{"formula": "rutile molybdenum dioxide", "sg": "P4₂/mnm", "case": "biaxially strained by +1.5% in the (110) plane", "xc": "r2SCAN meta-GGA", "unit cell dimension a [Å]": 4.653, "lattice parameter c [Å]": 3.236, "volumetric mass density [g/cm^3]": 6.066, "mean nearest-neighbour distance [Å]": 2.011, "shortest Mo–neighbor distance in the first coordination shell [Å]": 1.990, "maximum distance from Mo to its first-shell neighbors [Å]": 2.072, "lab value": "unstrained MoO2 (P21/c): density = 6.47 g/cm³ (298 K); unstrained MoO2 (P42/mnm): a = 4.847, c = 2.814 Å (diffraction)"}
{"formula": "Pd₂CdIn₅", "sg": "Amm2", "case": "at 1 GPa", "xc": "r2SCAN meta-GGA", "unit cell dimension a [Å]": 8.749, "unit-cell parameter b [Å]": 3.899, "lattice parameter c [Å]": 9.901, "volumetric mass density [g/cm^3]": 8.844, "mean nearest-neighbour distance [Å]": 2.795, "shortest Cd–neighbor distance in the first coordination shell [Å]": 2.838}
{"formula": "MgTi₂O₄", "sg": "Cmcm", "xc": "r2SCAN meta-GGA", "unit cell dimension a [Å]": 2.879, "unit-cell parameter b [Å]": 9.579, "lattice parameter c [Å]": 9.919, "volumetric mass density [g/cm^3]": 4.469, "mean nearest-neighbour distance [Å]": 2.028, "lab value": "MgTi2O4 (spinel, Fd-3m): density = 4.05 g/cm³ (pycnometry)"}
{"formula": "MoW₂Se₃Te₃", "sg": "P3m1", "xc": "r2SCAN+rVV10", "unit cell dimension a [Å]": 3.426, "lattice parameter c [Å]": 20.63, "volumetric mass density [g/cm^3]": 8.578, "mean nearest-neighbour distance [Å]": 2.631, "shortest Te–neighbor distance in the first coordination shell [Å]": 2.725, "maximum distance from Te to its first-shell neighbors [Å]": 2.750}
{"formula": "Sn₂ZrS₄Te₂", "sg": "P3̄m1", "case": "at 8 GPa", "xc": "r2SCAN+rVV10", "unit cell dimension a [Å]": 3.657, "lattice parameter c [Å]": 17.25, "volumetric mass density [g/cm^3]": 5.919, "mean nearest-neighbour distance [Å]": 2.619, "shortest S–neighbor distance in the first coordination shell [Å]": 2.552, "maximum distance from S to its first-shell neighbors [Å]": 2.556}
{"formula": "delta-AuSn", "case": "biaxially strained by +1% in the (0001) plane", "xc": "r2SCAN meta-GGA", "unit cell dimension a [Å]": 4.404, "lattice parameter c [Å]": 5.553, "volumetric mass density [g/cm^3]": 11.24, "mean nearest-neighbour distance [Å]": 2.837, "shortest Au–neighbor distance in the first coordination shell [Å]": 2.776, "maximum distance from Au to its first-shell neighbors [Å]": 2.897, "lab value": "unstrained AuSn (NiAs (B8) type, P63/mmc): a = 4.323, c = 5.523 Å (powder, X-ray diffraction); unstrained AuSn (NiAs type, P63/mmc): density = 11.6 g/cm³"}
{"formula": "NaHgSe", "sg": "C2/m", "case": "under uniaxial strain of +1% in the [001] direction", "xc": "DFT (PBEsol)", "unit cell dimension a [Å]": 7.295, "unit-cell parameter b [Å]": 5.355, "lattice parameter c [Å]": 8.491, "volumetric mass density [g/cm^3]": 6.070, "mean nearest-neighbour distance [Å]": 2.629, "shortest Hg–neighbor distance in the first coordination shell [Å]": 2.511}
{"formula": "Zr₃PtS₆Se₂", "sg": "P3m1", "xc": "HSE06+D3", "unit cell dimension a [Å]": 3.658, "lattice parameter c [Å]": 23.96, "volumetric mass density [g/cm^3]": 4.899, "mean nearest-neighbour distance [Å]": 2.533, "shortest Se–neighbor distance in the first coordination shell [Å]": 2.474, "maximum distance from Se to its first-shell neighbors [Å]": 2.670}
{"formula": "GeCl₃F₃Si", "sg": "C2/m", "case": "at 3 GPa", "xc": "HSE06+D3", "unit cell dimension a [Å]": 12.51, "unit-cell parameter b [Å]": 9.103, "lattice parameter c [Å]": 5.651, "volumetric mass density [g/cm^3]": 2.731, "mean nearest-neighbour distance [Å]": 1.853, "shortest Si–neighbor distance in the first coordination shell [Å]": 1.992}
{"formula": "CoCu₄Al₇", "sg": "Cmm2", "xc": "r2SCAN meta-GGA", "unit cell dimension a [Å]": 4.644, "unit-cell parameter b [Å]": 8.347, "lattice parameter c [Å]": 8.519, "volumetric mass density [g/cm^3]": 5.048, "mean nearest-neighbour distance [Å]": 2.404, "shortest Cu–neighbor distance in the first coordination shell [Å]": 2.322}
{"formula": "Sn₄SSe₆Te", "sg": "P3m1", "case": "under uniaxial strain of +1.5% in the [112̄0] direction", "xc": "r2SCAN+D3(BJ)", "unit cell dimension a [Å]": 3.835, "lattice parameter c [Å]": 24.96, "volumetric mass density [g/cm^3]": 5.736, "mean nearest-neighbour distance [Å]": 2.705, "shortest S–neighbor distance in the first coordination shell [Å]": 2.612, "maximum distance from S to its first-shell neighbors [Å]": 2.644}
{"formula": "InAlP₂", "sg": "P4̄m2", "xc": "DFT (PBEsol)", "unit cell dimension a [Å]": 4.008, "lattice parameter c [Å]": 5.665, "volumetric mass density [g/cm^3]": 3.718, "mean nearest-neighbour distance [Å]": 2.420, "shortest P–neighbor distance in the first coordination shell [Å]": 2.385, "maximum distance from P to its first-shell neighbors [Å]": 2.527}
{"formula": "NiAg2Cu4", "sg": "R3m", "xc": "DFT (PBEsol)", "unit cell dimension a [Å]": 2.649, "lattice parameter c [Å]": 44.40, "volumetric mass density [g/cm^3]": 9.758, "mean nearest-neighbour distance [Å]": 2.530}
{"formula": "Zn4Se2STe", "sg": "I-42m", "xc": "r2SCAN meta-GGA", "unit cell dimension a [Å]": 5.713, "lattice parameter c [Å]": 11.40, "volumetric mass density [g/cm^3]": 5.170, "mean nearest-neighbour distance [Å]": 2.413}
{"formula": "strontium indate (SrIn₂O₄)", "sg": "I4/mmm", "xc": "r2SCAN+D3(BJ)", "unit cell dimension a [Å]": 3.248, "lattice parameter c [Å]": 18.19, "volumetric mass density [g/cm^3]": 6.598, "mean nearest-neighbour distance [Å]": 2.122}
{"formula": "Hf2TiSe3Te3", "sg": "Cm", "xc": "r2SCAN+rVV10", "unit cell dimension a [Å]": 14.68, "unit-cell parameter b [Å]": 3.781, "lattice parameter c [Å]": 9.222, "volumetric mass density [g/cm^3]": 6.963, "mean nearest-neighbour distance [Å]": 2.685, "conventional unit-cell parameter β [deg]": 107.3}